At the rigid-ion Morse (force field) level, Sn3SiO8 in P2/m, #10 shows a volume of 11.0 Å³/atom.
At the PET-MAD-S 1.6 (machine-learned potential) level, cotunnite (PbCl2) in Pnma, #62 (ε_biax = +0.75% in the (010) plane) shows a volume of 27.1 Å³/atom. In experiments on unstrained PbCl2 (Pnma), the volume is 25.91 Å³/atom (diffraction).
According to PBEsol, rock-salt HoBi has a volume of 31.0 Å³/atom. Experiment gives it a volume of 30.20 Å³/atom (diffraction).
At the PBE level, LiH in Fm-3m (-2% biaxial strain in the (111) plane) shows a volume of 7.8 Å³/atom. Experimentally, unstrained LiH (Fm-3m) has a volume of 8.45 Å³/atom (diffraction).
At the PBEsol level, TaVWN3 in Amm2 (+2.4% uniaxial strain along [001]) shows a volume of 9.9 Å³/atom.
At the PBEsol level, Ti2InN MAX phase (under uniaxial strain of -0.75% in the [11-20] direction) shows a volume of 14.0 Å³/atom.
At the PET-OMat-S (machine-learned potential) level, Hf2ZrTiN4 in Cm shows a volume of 11.3 Å³/atom.
According to PBEsol, YAl3N4 in Pm-3m, #221 has a volume of 10.3 Å³/atom.
At the optB88-vdW level, Ti5S2Se8 in P-3m1, #164 shows a volume of 22.0 Å³/atom.
At the r2SCAN level, InBSF4 in F-43m shows a volume of 12.5 Å³/atom.
At the MACE-MPA-0 (machine-learned potential) level, TaNbN2 in P-6 (-1.5% biaxial strain in the (0001) plane) shows a volume of 11.2 Å³/atom.
At the MACE-MPA-0+D3(BJ) (machine-learned potential) level, Cu2ZnSnS4 in I-42m, #121 (under uniaxial strain of +0.8% in the [001] direction) shows a volume of 19.6 Å³/atom. Experiment gives unstrained Cu2ZnSnS4 (I-4) a volume of 20.02 Å³/atom (293 K, diffraction).
According to GFN1-xTB (tight binding), SnSi3C2Ge2 in P3m1, #156 (ε_biax = -1% in the (0001) plane) has a volume of 17.3 Å³/atom.
At the r²SCAN+rVV10 level, WMoSe4 in P-6m2, #187 (ε_biax = +2.4% in the (0001) plane) shows a volume of 21.5 Å³/atom.
According to PBEsol, Sn2PbSeTe2 in P3m1, #156 has a volume of 30.2 Å³/atom.
At the PBEsol level, TiAg2 in I4/mmm, #139 (at 9 gigapascals) shows a volume of 15.5 Å³/atom.
At the PET-OMat-S (machine-learned potential) level, IrRh2Al3 in C2/m (-2.4% biaxial strain in the (001) plane) shows a volume of 13.2 Å³/atom.
At the r2SCAN level, GeS in R3m (remark: doubtful: it relaxed to a cell whose proportions differ from the given one's by over 8%) shows a volume of 21.1 Å³/atom. As measured, GeS (Pnma) has a volume of 20.54 Å³/atom (diffraction).
At the PBEsol level, CaRuO3 in Pnma, #62 (under uniaxial strain of +1.6% in the [100] direction) shows a volume of 11.1 Å³/atom. Experiment gives unstrained CaRuO3 (Pnma) a volume of 11.29 Å³/atom (diffraction).
At the PBEsol level, rock-salt HgTe in Fm-3m, #225 (initial structure: P3121) (remark: doubtful: the cell's symmetry or starting geometry may have kept it from a lower structure) shows a volume of 27.1 Å³/atom. Measurements on HgTe (F-43m) find a volume of 33.70 Å³/atom (diffraction).
According to PET-MAD-S 1.6+D3(BJ) (machine-learned potential), Y2Sc3N5 in C2/m (+3% biaxial strain in the (100) plane) has a volume of 13.2 Å³/atom.
At the PET-OMAD-S+D3(BJ) (machine-learned potential) level, SeS2 in C2, #5 (ordered P1 structure with 67% unlike-atom pairs) (remark: doubtful: it relaxed to a cell whose proportions differ from the given one's by over 8%) shows a volume of 20.8 Å³/atom.
According to PBEsol, simple cubic Sn has a volume of 27.9 Å³/atom. Experiment gives Sn (I41/amd) a volume of 27.05 Å³/atom (diffraction).
According to WC, SnSiO4 in P-3m1, #164 has a volume of 22.6 Å³/atom.
According to SevenNet-l3i5+D3(BJ) (machine-learned potential), In2PAs in P-4m2, #115 (under uniaxial strain of +2% in the [001] direction) has a volume of 27.2 Å³/atom.
According to RPBE, PbSn2SSe2 in P-3m1 has a volume of 29.0 Å³/atom.
According to PET-OMat-S+D3(BJ) (machine-learned potential), TaNbP2 in Imm2, #44 (ordered Imm2 structure with 17% unlike-atom pairs) has a volume of 15.5 Å³/atom.
At the SevenNet-0 (machine-learned potential) level, Sr3CaHF7 in Amm2 shows a volume of 16.1 Å³/atom.
At the PET-OMat-S (machine-learned potential) level, MnTe in Cmc2_1, #36 (remark: doubtful) shows a volume of 32.3 Å³/atom. When MnTe (P63/mmc) is measured, the volume is 26.62 Å³/atom (diffraction).
According to PET-MAD-S 1.6 (machine-learned potential), PtSi in P2_13, #198 has a volume of 14.9 Å³/atom. Measurements on PtSi (Pnma) find a volume of 14.95 Å³/atom (diffraction).
At the PET-OMat-S (machine-learned potential) level, InSb in P6_3/mmc, #194 shows a volume of 29.6 Å³/atom. In the lab, InSb (F-43m) shows a volume of 33.85 Å³/atom (diffraction).
At the SCAN level, FeSi-type RuGe (at 8 gigapascals) shows a volume of 13.6 Å³/atom.